Simulation summary

When Zn2OCl2 (space group P-3m1) is calculated with RPA@r2SCAN, the ΔEf is -1.36 eV/atom. We ran r2SCAN+SOC on MgCdGe2P4 (space group I-4) and found that its ΔEf is -0.29 eV/atom. When CaSn2N2 (space group R-3m) is calculated with SevenNet-l3i5+D3(BJ) (machine-learned potential) (remark: doubtful: it relaxed to a cell whose proportions differ from the given one's by over 8%), the ΔEf is -0.54 eV/atom. When Ta2C (P-3m1) is measured, the formation enthalpy is -210 kJ/mol, or -0.72 eV/atom (298.15 K). When Ta2C (space group P-31m) is calculated with mBEEF, the ΔEf is -0.56 eV/atom. As measured, InSe (R3m) has a formation enthalpy of -118 kJ/mol (powder, 298 K, standard enthalpy from Barin's thermochemical tables). We ran DFT-HSE06 on InSe (space group Pnnm) (remark: doubtful: it includes the strain energy of another functional's geometry) and found that its ΔEf is -0.59 eV/atom. When Sn2Pt2S7Te (space group Cm) is calculated with PET-MAD-S 1.6 (machine-learned potential), the ΔEf is -0.48 eV/atom. We ran DFT-HSE06 on Sn3GeTe4 (space group P3m1) (remark: doubtful: it includes the strain energy of another functional's geometry) and found that its ΔEf is -0.15 eV/atom. We ran PET-OMat-S (machine-learned potential) on BeZnS2 (space group P-4m2) and found that its ΔEf is -0.92 eV/atom. When Sc2Pd2AgAu (space group Amm2) is calculated with RPA@r2SCAN, the ΔEf is -0.73 eV/atom. We ran DFT-r2SCAN on Sn4ZnTe5 (space group I4) and found that its ΔEf is -0.25 eV/atom. We ran MS-PBEl on Sr2CaInN (space group P4/mmm) and found that its ΔEf is -0.47 eV/atom. When Sr2TlIO6 (space group R3) is calculated with DFT-PBEsol, the ΔEf is -1.63 eV/atom. When Cs2AlCl5 (space group I4mm) is calculated with DFT-HSE06 (remark: doubtful: it includes the strain energy of another functional's geometry), the ΔEf is -1.96 eV/atom. When V2O2IBr3 (space group P1) is calculated with DFT-r2SCAN (remark: doubtful: it includes the strain energy of another functional's geometry), the ΔEf is -1.65 eV/atom. We ran PET-OMAD-S (machine-learned potential) on MgIn2 (space group P-62m) and found that its ΔEf is -0.05 eV/atom. We ran DFT-PBEsol on Au2Bi2O2SSe (space group P4mm) (remark: doubtful: it includes the strain energy of another functional's geometry) and found that its ΔEf is -0.53 eV/atom. When WCu2Ag (space group P4/mmm) is calculated with r2SCAN+SOC, the ΔEf is 0.28 eV/atom. When SrBiAsO6 (space group P312) is calculated with SevenNet-0+D3(BJ) (machine-learned potential), the ΔEf is -1.64 eV/atom. When BeMg3Te3S (space group Cm) is calculated with PET-OMat-S (machine-learned potential), the ΔEf is -0.85 eV/atom. When LaAuZnSb2 (space group P3m1) is calculated with AM05, the ΔEf is -0.47 eV/atom. We ran DFT-PBEsol on TaNb2C2 (space group P4/mbm) and found that its ΔEf is -0.26 eV/atom. We ran TM on TiAl2 (space group Cmcm) (remark: doubtful: it includes the strain energy of another functional's geometry) and found that its ΔEf is -0.36 eV/atom. When NaLuTe2 (space group P-3m1) is calculated with DFT-PBEsol, the ΔEf is -1.23 eV/atom. We ran SCAN+rVV10 on Cd2B (space group P-3m1) and found that its ΔEf is 0.27 eV/atom.